## rutile chromium dioxide
PBEsol results
remark: not the ground state
density ρ: 5.005 g cm⁻³
average nearest-neighbor distance: 1.880 angstrom
cell length a: 4.416 angstrom
length of lattice vector c: 2.858 angstrom
average distance from the Cr site to its 6 nearest neighbors: 1.887 angstrom
expt.: density = 4.89 g/cm³ (rutile, X-ray density), a = 4.41 Å

## CoAu2CdZn4 (space group R-3m)
PBEsol results
density ρ: 11.62 g cm⁻³
average nearest-neighbor distance: 2.567 angstrom
cell length a: 4.341 angstrom
length of lattice vector c: 21.73 angstrom
average distance from the Co site to its 8 nearest neighbors: 2.589 angstrom

## InB7N8 (space group Imm2)
PBE+D3(BJ) results
density ρ: 3.106 g cm⁻³
average nearest-neighbor distance: 1.503 angstrom
cell length a: 2.621 angstrom
b lattice parameter: 26.09 angstrom
length of lattice vector c: 4.730 angstrom
average distance from the In site to its 3 nearest neighbors: 1.786 angstrom

## In2BAlN4 (space group P3m1)
PBEsol results
density ρ: 5.691 g cm⁻³
average nearest-neighbor distance: 1.852 angstrom
cell length a: 3.219 angstrom
length of lattice vector c: 10.52 angstrom
average distance from the B site to its 4 nearest neighbors: 1.812 angstrom

## Ga2Ag2Ce (space group I4/mmm)
PBEsol results
density ρ: 8.404 g cm⁻³
average nearest-neighbor distance: 2.649 angstrom
cell length a: 4.301 angstrom
length of lattice vector c: 10.58 angstrom
average distance from the Ag site to its 4 nearest neighbors: 2.592 angstrom

## In2Li3 (space group P-3m1)
PBE results
density ρ: 4.039 g cm⁻³
average nearest-neighbor distance: 2.786 angstrom
cell length a: 4.588 angstrom
length of lattice vector c: 5.650 angstrom
average Li-site bond length (first coordination sphere): 2.930 angstrom

## wurtzite indium phosphide
PBE results
density ρ: 4.578 g cm⁻³
average nearest-neighbor distance: 2.578 angstrom
cell length a: 4.207 angstrom
length of lattice vector c: 6.901 angstrom
average distance from the P site to its 4 nearest neighbors: 2.580 angstrom
expt.: InP (F-43m): density = 4.79 g/cm³ (300 K); InP (P63mc): a = 4.142, c = 6.801 Å (nanostructure, X-ray diffraction)

## Ru3Co (space group Pmm2)
r2SCAN results
density ρ: 11.67 g cm⁻³
average nearest-neighbor distance: 2.586 angstrom
cell length a: 2.682 angstrom
b lattice parameter: 4.184 angstrom
length of lattice vector c: 4.591 angstrom
average distance from the Co site to its 12 nearest neighbors: 2.625 angstrom

## B3Al5N8 (space group Cm)
PBEsol results
density ρ: 3.346 g cm⁻³
average nearest-neighbor distance: 1.690 angstrom
cell length a: 19.35 angstrom
b lattice parameter: 2.904 angstrom
length of lattice vector c: 5.104 angstrom
lattice parameter β (conventional cell): 104.8 degrees

## rock-salt tin monosulfide
PBEsol results
density ρ: 5.300 g cm⁻³
average nearest-neighbor distance: 2.869 angstrom
cell length a: 5.738 angstrom
average distance from the Sn site to its 6 nearest neighbors: 2.869 angstrom
expt.: a = 5.8 Å (NaCl type, 298 K); SnS (herzenbergite, Pnma): density = 5.22 g/cm³

## ZrSi5N8 (space group I-4)
PBE results
density ρ: 3.802 g cm⁻³
average nearest-neighbor distance: 1.768 angstrom
cell length a: 6.715 angstrom
length of lattice vector c: 6.659 angstrom
average distance from the Zr site to its 4 nearest neighbors: 2.010 angstrom

## VWSi4 (space group Amm2)
PBE results
density ρ: 7.108 g cm⁻³
average nearest-neighbor distance: 2.565 angstrom
cell length a: 4.038 angstrom
b lattice parameter: 3.235 angstrom
length of lattice vector c: 12.41 angstrom
average distance from the V site to its 10 nearest neighbors: 2.596 angstrom

## Ti3Sr2BaO9 (space group P4/mmm)
PBE results
density ρ: 5.300 g cm⁻³
average nearest-neighbor distance: 2.139 angstrom
cell length a: 3.973 angstrom
length of lattice vector c: 11.92 angstrom
average distance from the Ti site to its 6 nearest neighbors: 1.986 angstrom

## NiRu2TiSi4 (space group Pm)
PBEsol results
density ρ: 6.487 g cm⁻³
average nearest-neighbor distance: 2.376 angstrom
cell length a: 5.654 angstrom
b lattice parameter: 3.006 angstrom
length of lattice vector c: 6.341 angstrom
lattice parameter β (conventional cell): 90.19 degrees

## SnGeC8 (space group R3m)
PBE results
density ρ: 5.384 g cm⁻³
average nearest-neighbor distance: 1.662 angstrom
cell length a: 2.767 angstrom
length of lattice vector c: 40.10 angstrom
average distance from the C site to its 4 nearest neighbors: 1.776 angstrom

## germanium (space group I4/mmm), Immm starting geometry
PBEsol results
density ρ: 6.606 g cm⁻³
average nearest-neighbor distance: 2.883 angstrom
cell length a: 3.184 angstrom
length of lattice vector c: 3.602 angstrom
minimum distance from Ge to any other atom: 2.883 angstrom
expt.: Ge (diamond, Fd-3m): density = 5.32 g/cm³ (298 K)